Simulation summary

In$_{2}$GaAlO$_{6}$ (#8), +1% equibiaxial strain in (001) by r2SCAN → hole conductivity effective mass (directional harmonic mean) 2.412 mₑ, E$_{strain}$ 1.561 meV per atom, mean in-plane stress (negative in compression) 2.384 GPa
InBPAs (#160) by HSEsol+SOC → calculated lowest direct band-gap energy E$_{dir}$ 0.701 eV
Al$_{3}$InN$_{4}$ (#186), +1% equibiaxial strain in (0001) by PBEsol → ε$_{⊥}$ (normal to the (0001) plane) -0.599 %
ZrSiO4 (F-43m) by PBEsol → G$_{H}$ 20.33 GPa, isotropic Young's modulus in the Voigt–Reuss–Hill (VRH) scheme 57.39 GPa, C$_{11}$ 125.5 GPa, C$_{12}$ 98.83 GPa, C$_{44}$ 27.00 GPa [experimental value: ZrSiO4 (I41/amd): shear modulus = 109.3 GPa (single crystal, 295 K, Voigt-Reuss-Hill average of measured adiabatic elastic constants); ZrSiO4 (zircon, I41/amd): Young's modulus = 195 GPa (298 K)]